Calculated properties

compound  symmetry  method  formation energy [eV/atom]  experimental value
ScNi  #221  r2SCAN+rVV10  -0.48  formation enthalpy -89.3 kJ/mol (give or take 0.024, by direct synthesis calorimetry)